Task: estimate the r²SCAN result for BaAg2AlF8 (space group #2).
Answer: cell volume per atom 13.4 Å^3/atom

Q: What does r2SCAN+rVV10 give for NaAgS5 (space group P2/c)?
A: The cell volume per atom is 23.2 Å^3/atom.

Q: What does r²SCAN give for Hf3CAs (space group Cmcm)?
A: The cell volume per atom is 16.5 Å^3/atom.

Q: What does r²SCAN give for Sr2PdAl6 (space group P-3m1)?
A: The cell volume per atom is 21.2 Å^3/atom.

Q: What does r2SCAN+U give for Ba10Co7Ir3O30 (space group #8)?
A: The cell volume per atom is 13.5 Å^3/atom.

Task: estimate the r2SCAN+U result for Sr2NpO5 (space group #15).
Answer: cell volume per atom 16.1 Å^3/atom

Q: What does r²SCAN give for Zr5AlSb2 (space group #140)?
A: The cell volume per atom is 21.6 Å^3/atom.

Q: What does r2SCAN+rVV10 give for Li2SrBr4 (space group #12)?
A: The cell volume per atom is 29.8 Å^3/atom.

Q: What does r²SCAN give for SrPt2Al (space group #166)?
A: The cell volume per atom is 19.1 Å^3/atom.

In experiments on TlFeBr4 (Pnna), the volume is 33.91 Å³/atom (diffraction).
Task: estimate the r2SCAN+U+rVV10 result for TlFeBr4 (space group #52).
Answer: cell volume per atom 32.7 Å^3/atom

Task: estimate the r²SCAN result for K4PbNp3O12 (space group Im-3m).
Answer: cell volume per atom 16.2 Å^3/atom

Task: estimate the r²SCAN result for SrCuAs2 (space group #63).
Answer: cell volume per atom 21.2 Å^3/atom